{"formula": "AlSiCN", "sg": "P3m1", "xc": "HSE06 hybrid DFT", "calculated least direct gap [eV]": 5.36}
{"formula": "CsZn₂AlTe₄", "sg": "Ima2", "xc": "HSE06+D3", "calculated least direct gap [eV]": 2.93, "calculated band gap with spin-orbit coupling [eV]": 2.61, "density [g/cm³]": 4.64, "energy above competing phases [meV/atom]": 82}
{"formula": "Na₂Al₂SnAs₄", "sg": "P4̄2₁m", "xc": "HSE06 hybrid DFT", "calculated least direct gap [eV]": 0.24}
{"formula": "La₄PdO₇", "sg": "C2/m", "xc": "HSE06 hybrid DFT", "calculated least direct gap [eV]": 2.57, "density [g/cm³]": 6.96, "energy above competing phases [meV/atom]": 12}
{"formula": "ordered Sn₀.₁Ge₀.₉", "sg": "I4̄m2", "experimental value": "Sn0.1Ge0.9 (alloy, Fd-3m): smallest direct gap = 0.53 eV (film, 59 nm, 82 K, photovoltage spectroscopy)", "xc": "HSE06 hybrid DFT", "calculated least direct gap [eV]": 0.43, "calculated band gap with spin-orbit coupling [eV]": 0.31}
{"formula": "HfSn2GeO8", "sg": "I-42m", "xc": "HSE06 hybrid DFT", "calculated least direct gap [eV]": 4.06, "calculated band gap with spin-orbit coupling [eV]": 3.93}
{"formula": "Cs₂MnSe₂", "sg": "P2/m", "xc": "HSE06 hybrid DFT", "calculated least direct gap [eV]": 2.54}
{"formula": "Sr2InTaO6", "sg": "P21/c", "experimental value": "band gap = 3.84 eV (powder, diffuse reflectance)", "xc": "HSE06 hybrid DFT", "calculated least direct gap [eV]": 6.01}
{"formula": "CuVO₄", "sg": "Pbcn", "xc": "r2SCAN+U", "calculated least direct gap [eV]": 0.52}
{"formula": "RbTaMoSeS₃", "sg": "Pmm2", "xc": "HSE06 hybrid DFT", "calculated least direct gap [eV]": 1.30, "calculated band gap with spin-orbit coupling [eV]": 1.17}
{"formula": "Cr₂SnF₈", "sg": "P1̄", "xc": "HSE06 hybrid DFT", "calculated least direct gap [eV]": 3.73}
{"formula": "NaCoTiO4", "sg": "P-1", "xc": "HSE06 hybrid DFT", "calculated least direct gap [eV]": 4.22}
{"formula": "Bi₂O₂(SO₃)", "sg": "P1", "xc": "HSE06 hybrid DFT", "calculated least direct gap [eV]": 3.82}
{"formula": "LiInTe", "sg": "P4/nmm", "xc": "HSE06 hybrid DFT", "calculated least direct gap [eV]": 0.97, "calculated band gap with spin-orbit coupling [eV]": 0.89}
{"formula": "GaAsO4", "sg": "P21/c", "xc": "HSE06 hybrid DFT", "calculated least direct gap [eV]": 3.21}
{"formula": "Rb₂AgTaO₄", "sg": "P4/mmm", "xc": "HSE06 hybrid DFT", "calculated least direct gap [eV]": 3.87, "calculated band gap with spin-orbit coupling [eV]": 3.49}